First-principles data

With DFT (r2SCAN), we obtain for Ta3NbW2C3 (P3m1) (P3m1 order with 25% unlike pairs) a unit-cell edge length a of 3.097 angstrom, a lattice parameter c of 14.48 angstrom, a calculated density of 14.35 g/cm^3 and an average nearest-neighbor distance of 2.159 angstrom. With DFT (r2SCAN), we obtain for Mg2HfZrRh2Ga2 (P-4m2) a unit-cell edge length a of 4.551 angstrom, a lattice parameter c of 6.581 angstrom, a calculated density of 8.085 g/cm^3 and an average nearest-neighbor distance of 2.794 angstrom. With DFT (r2SCAN), we obtain for In3GaAs4 (I4/mmm) (+0.8% biaxial strain in the (001) plane) a unit-cell edge length a of 5.661 angstrom, a lattice parameter c of 11.16 angstrom, a calculated density of 6.629 g/cm^3, an average nearest-neighbor distance of 2.740 angstrom, a shortest Ga nearest-neighbour distance of 2.643 angstrom and a d_max from Ga to its first coordination shell of 2.831 angstrom. Calculations on HgSnS (mercury tin sulfide) (Cmcm) (at p = 1 GPa) with r²SCAN+rVV10 yield a unit-cell edge length a of 3.744 angstrom, a cell parameter along the b axis of 14.02 angstrom, a lattice parameter c of 5.832 angstrom, a calculated density of 7.622 g/cm^3 and an average nearest-neighbor distance of 2.698 angstrom. With hybrid DFT (HSE06), we obtain for Th₄N₂Bi₂SO (C222) (under biaxial strain of +1% in the (100) plane) a unit-cell edge length a of 5.896 angstrom, a cell parameter along the b axis of 13.35 angstrom, a lattice parameter c of 5.992 angstrom, a calculated density of 10.01 g/cm^3, an average nearest-neighbor distance of 2.623 angstrom and a shortest N nearest-neighbour distance of 2.464 angstrom. With r²SCAN+rVV10, we obtain for PbAgOBr (P4/nmm) a unit-cell edge length a of 3.914 angstrom, a lattice parameter c of 13.80 angstrom, a calculated density of 6.457 g/cm^3 and an average nearest-neighbor distance of 2.545 angstrom. With DFT (r2SCAN), we obtain for copper(I) dicyanamide (Pnma) a unit-cell edge length a of 15.33 angstrom, a cell parameter along the b axis of 3.488 angstrom, a lattice parameter c of 6.099 angstrom, a calculated density of 2.640 g/cm^3, an average nearest-neighbor distance of 1.296 angstrom and a shortest C nearest-neighbour distance of 1.172 angstrom. With DFT (r2SCAN), we obtain for the Co-Ag-Ni compound Co₂AgNi₅ (P2) (under biaxial strain of +0.75% in the (001) plane) a unit-cell edge length a of 4.333 angstrom, a cell parameter along the b axis of 5.195 angstrom, a lattice parameter c of 4.310 angstrom, a calculated density of 9.324 g/cm^3, an average nearest-neighbor distance of 2.464 angstrom and a shortest Ag nearest-neighbour distance of 2.549 angstrom. With DFT (r2SCAN), we obtain for the Ti-Zn-Rh compound Ti₄ZnRh (P4/nmm) (at p = 8 GPa) a unit-cell edge length a of 3.007 angstrom, a lattice parameter c of 19.80 angstrom, a calculated density of 6.675 g/cm^3, an average nearest-neighbor distance of 2.666 angstrom, a shortest Rh nearest-neighbour distance of 2.644 angstrom and a d_max from Rh to its first coordination shell of 2.644 angstrom. As measured, NbS (P63/mmc) has a = 3.32, c = 6.46 Å (NiAs type). With DFT (r2SCAN), we obtain for NiAs-type niobium monosulfide (starting from the NiAs-type structure) a unit-cell edge length a of 3.294 angstrom, a lattice parameter c of 6.630 angstrom, a calculated density of 6.663 g/cm^3, an average nearest-neighbor distance of 2.523 angstrom and a minimum Nb–neighbor distance d_min of 2.523 angstrom. Calculations on Ba2SrSn2O7 (I4/mmm) with DFT (r2SCAN) yield a unit-cell edge length a of 4.119 angstrom, a lattice parameter c of 21.43 angstrom, a calculated density of 6.500 g/cm^3, an average nearest-neighbor distance of 2.221 angstrom, a shortest O nearest-neighbour distance of 2.033 angstrom and a d_max from O to its first coordination shell of 2.072 angstrom. In experiments on YCl3 (C2/m), the density is 2.67 g/cm³. Calculations on yttrium chloride (Pmmn) with HSE06+D3 yield a unit-cell edge length a of 3.599 angstrom, a cell parameter along the b axis of 6.951 angstrom, a lattice parameter c of 9.263 angstrom, a calculated density of 2.798 g/cm^3 and an average nearest-neighbor distance of 2.651 angstrom. With DFT (r2SCAN), we obtain for Y₆As₂SbBi₃ (C2/m) (at p = 2 GPa) a unit-cell edge length a of 18.75 angstrom, a cell parameter along the b axis of 4.284 angstrom, a lattice parameter c of 8.624 angstrom, a calculated density of 7.063 g/cm^3, an average nearest-neighbor distance of 2.970 angstrom and a shortest Sb nearest-neighbour distance of 3.027 angstrom. With DFT (PBEsol), we obtain for the Ti-Ru-Al compound Ti₄Ru₅Al (P4/mmm) a unit-cell edge length a of 3.036 angstrom, a lattice parameter c of 15.11 angstrom, a calculated density of 8.628 g/cm^3 and an average nearest-neighbor distance of 2.605 angstrom. Calculations on CuAg₂PS₄ (C2) with hybrid DFT (HSE06) yield a unit-cell edge length a of 8.000 angstrom, a cell parameter along the b axis of 10.13 angstrom, a lattice parameter c of 5.654 angstrom, a calculated density of 4.496 g/cm^3 and an average nearest-neighbor distance of 2.219 angstrom. Calculations on Pt₂Ge₂TeSe (P2₁) (uniaxial strain ε = -1% along [010]) with hybrid DFT (HSE06) yield a unit-cell edge length a of 6.163 angstrom, a cell parameter along the b axis of 6.093 angstrom, a lattice parameter c of 6.165 angstrom, a calculated density of 10.65 g/cm^3, an average nearest-neighbor distance of 2.509 angstrom and a shortest Te nearest-neighbour distance of 2.607 angstrom. Calculations on the Ca-Cd-Cu compound Ca₂Cd₃Cu₂ (C2/m) with DFT (r2SCAN) yield a unit-cell edge length a of 10.25 angstrom, a cell parameter along the b axis of 4.359 angstrom, a lattice parameter c of 7.487 angstrom, a calculated density of 5.941 g/cm^3, an average nearest-neighbor distance of 2.775 angstrom and a lattice angle β of the conventional cell of 114.5 °. In the lab, C20H28S4 (P-1) shows a = 6.513, b = 13.459, c = 6.114 Å (single crystal, 293.2 K, single-crystal X-ray diffraction, on the paper's own axes). With HSE06+D3, we obtain for C20H28S4 (P-1) a unit-cell edge length a of 5.913 angstrom, a cell parameter along the b axis of 6.490 angstrom, a lattice parameter c of 13.32 angstrom, a calculated density of 1.346 g/cm^3 and an average nearest-neighbor distance of 1.187 angstrom. With hybrid DFT (HSE06), we obtain for LiNbPtZn (F-43m) a unit-cell edge length a of 6.141 angstrom, a calculated density of 10.33 g/cm^3 and an average nearest-neighbor distance of 2.659 angstrom. Calculations on SiCl₃ (R3̄) with HSE06+D3 yield a unit-cell edge length a of 6.405 angstrom, a lattice parameter c of 21.27 angstrom, a calculated density of 1.773 g/cm^3, an average nearest-neighbor distance of 2.028 angstrom, a shortest Cl nearest-neighbour distance of 2.028 angstrom and a d_max from Cl to its first coordination shell of 2.028 angstrom. Calculations on Ir₄La₂GeSi₃ (P4̄m2) with DFT (r2SCAN) yield a unit-cell edge length a of 4.228 angstrom, a lattice parameter c of 9.995 angstrom, a calculated density of 11.18 g/cm^3 and an average nearest-neighbor distance of 2.600 angstrom. Measurements on Kr (P63/mmc) find a = 4 Å (film, 26 K). Measurements on Kr (solid, Fm-3m) find a density of 3.09 g/cm³ (solidified gas). Calculations on krypton (P6₃/mmc) with HSE06+D3 yield a unit-cell edge length a of 4.284 angstrom, a lattice parameter c of 6.997 angstrom, a calculated density of 2.502 g/cm^3, an average nearest-neighbor distance of 4.284 angstrom and a minimum Kr–neighbor distance d_min of 4.284 angstrom. With DFT (r2SCAN), we obtain for Cd₆S₂SeTe₃ (Cm) (under biaxial strain of -2% in the (001) plane) a unit-cell edge length a of 14.39 angstrom, a cell parameter along the b axis of 4.353 angstrom, a lattice parameter c of 12.75 angstrom, a calculated density of 5.504 g/cm^3, an average nearest-neighbor distance of 2.642 angstrom and a shortest Te nearest-neighbour distance of 2.781 angstrom. Calculations on U2N3I3 (Pm) with rVV10 yield a unit-cell edge length a of 6.224 angstrom, a cell parameter along the b axis of 3.718 angstrom, a lattice parameter c of 8.338 angstrom, a calculated density of 7.872 g/cm^3, an average nearest-neighbor distance of 2.574 angstrom and a lattice angle β of the conventional cell of 100.7 °. With r²SCAN+D3(BJ), we obtain for SnZrS₂Se₂ (P3m1) (under biaxial strain of -1.2% in the (0001) plane) a unit-cell edge length a of 3.690 angstrom, a lattice parameter c of 12.16 angstrom, a calculated density of 5.002 g/cm^3, an average nearest-neighbor distance of 2.605 angstrom, a shortest S nearest-neighbour distance of 2.554 angstrom and a d_max from S to its first coordination shell of 2.583 angstrom. With DFT (PBEsol), we obtain for Au3Zn8 (C2/m) a unit-cell edge length a of 8.702 angstrom, a cell parameter along the b axis of 3.841 angstrom, a lattice parameter c of 9.918 angstrom, a calculated density of 11.52 g/cm^3, an average nearest-neighbor distance of 2.700 angstrom and a lattice angle β of the conventional cell of 104.4 °. Calculations on CsK₂Cr₃Te₆ (cesium potassium chromium telluride) (C2/m) (non-spin-polarized) with DFT (r2SCAN) yield a unit-cell edge length a of 6.536 angstrom, a cell parameter along the b axis of 11.79 angstrom, a lattice parameter c of 8.884 angstrom, a calculated density of 5.726 g/cm^3 and an average nearest-neighbor distance of 2.840 angstrom. With DFT (r2SCAN), we obtain for NbV₂P (niobium vanadium phosphide) (Cmcm) (under biaxial strain of -2% in the (001) plane) a unit-cell edge length a of 3.235 angstrom, a cell parameter along the b axis of 9.041 angstrom, a lattice parameter c of 7.476 angstrom, a calculated density of 6.860 g/cm^3, an average nearest-neighbor distance of 2.396 angstrom and a shortest V nearest-neighbour distance of 2.352 angstrom. With r²SCAN+D3(BJ), we obtain for C₈H₁₀P₂ (P2₁/c) (at p = 1 GPa) a unit-cell edge length a of 6.304 angstrom, a cell parameter along the b axis of 7.381 angstrom, a lattice parameter c of 9.240 angstrom, a calculated density of 1.405 g/cm^3, an average nearest-neighbor distance of 1.175 angstrom and a shortest H nearest-neighbour distance of 1.091 angstrom. Experiment gives Sr2Nb2O7 (Cmc21) a = 3.933, b = 26.726, c = 5.683 Å (diffraction, on the paper's own axes) and a density of 5.206 g/cm³ (from XRD lattice parameters). With DFT (r2SCAN), we obtain for Sr2Nb2O7 (Cmc21) a unit-cell edge length a of 3.965 angstrom, a cell parameter along the b axis of 26.90 angstrom, a lattice parameter c of 5.736 angstrom, a calculated density of 5.136 g/cm^3, an average nearest-neighbor distance of 2.013 angstrom and a shortest O nearest-neighbour distance of 1.821 angstrom. With DFT (PBEsol), we obtain for the Cr-Ru-Zn-Ga compound CrRu₂ZnGa (Pmmn) a unit-cell edge length a of 2.968 angstrom, a cell parameter along the b axis of 14.86 angstrom, a lattice parameter c of 5.954 angstrom, a calculated density of 9.847 g/cm^3 and an average nearest-neighbor distance of 2.550 angstrom. Calculations on Sc₄GeSe₃ (Fmmm) with DFT (r2SCAN) yield a unit-cell edge length a of 7.736 angstrom, a cell parameter along the b axis of 7.739 angstrom, a lattice parameter c of 11.03 angstrom, a calculated density of 4.924 g/cm^3 and an average nearest-neighbor distance of 2.702 angstrom.